| Compound | Symmetry | System | Theory | Atomic volume [Å^3/atom] | expt. |
|---|---|---|---|---|---|
| AlGaTeSSe | Cc | superlattice, 1/1 stacking | PET-OMAD-S (machine-learned potential) | 28.1 | - |
| Ba<sub>2</sub>Zn | I4/mmm | - | PBEsol | 40.2 | - |
| Zr<sub>4</sub>MnFeZn<sub>2</sub> | P4/mmm | superlattice, 1/1 stacking | r2SCAN | 17.2 | - |
| IrSeF | P3m1 | - | HSE06+D3 | 17.1 | - |
| MoPtPd | Imm2 | - | MACE-MPA-0 (machine-learned potential) | 15.3 | - |
| Zn<sub>2</sub>SiGeP<sub>2</sub>Sb<sub>2</sub> | P1 | superlattice, 3/3 stacking | HSE06 | 23.4 | - |
| W<sub>2</sub>B | I4/mcm | - | PET-OMAD-S (machine-learned potential) | 12.2 | volume = 12.26 Å³/atom (diffraction) |
| Sr<sub>2</sub>AgHgBi<sub>2</sub> | P3m1 | superlattice, 1/1 stacking | PBEsol | 29.7 | - |
| Sr2Cu2AlGaN2 | P4mm | 1 + 1 superlattice | HSE06 | 17.4 | - |
| orthorhombic LaTaO<sub>4</sub> | - | - | PBEsol | 13.5 | volume = 13.72 Å³/atom (diffraction) |
| Cu<sub>3</sub>Ni<sub>3</sub>Li<sub>2</sub> | R-3m | superlattice, 1/1 stacking | PBEsol | 10.8 | - |
| WIrCo<sub>2</sub> | Amm2 | - | MACE-MPA-0 (machine-learned potential) | 12.8 | - |
| CsCl-type NdHg | - | - | SevenNet-0 (machine-learned potential) | 28.4 | volume = 26.98 Å³/atom (diffraction) |
| rhombohedral Ni<sub>3</sub>C | - | - | PET-OMat-S (machine-learned potential) | 9.8 | - |
| LiYbAg<sub>2</sub>P<sub>2</sub> | P-3m1 | - | r2SCAN | 17.4 | - |
| GeBi<sub>2</sub>S<sub>2</sub>Te<sub>2</sub> | Imm2 | - | PBEsol | 29.0 | - |
| KCuC2 | P42/mmc | - | PBEsol | 22.2 | volume = 22.92 Å³/atom (diffraction) |
| Mo<sub>2</sub>IrCo | I4/mmm | - | r2SCAN | 13.8 | - |
| antiperovskite Sc<sub>3</sub>InC | - | - | MACE-MPA-0 (machine-learned potential) | 18.7 | - |
| Ba<sub>3</sub>Sr<sub>3</sub>Sn<sub>2</sub>O<sub>2</sub> | R-3m | superlattice, 2/2 stacking | LDA | 27.9 | - |
| BaCaCu<sub>2</sub>AsSb | Pmma | superlattice, 1/1 stacking | PET-OMat-S (machine-learned potential) | 25.2 | - |
| TaTiSi | P4/nbm | superlattice, 2/2 stacking | PBEsol | 15.5 | - |
| Ca<sub>2</sub>Cu<sub>2</sub>BiSb | P-4m2 | superlattice, 2/2 stacking | r2SCAN | 23.6 | - |
| oP10-CrB<sub>4</sub> | - | - | PBEsol | 7.2 | CrB4 (Immm): volume = 7.45 Å³/atom (diffraction) |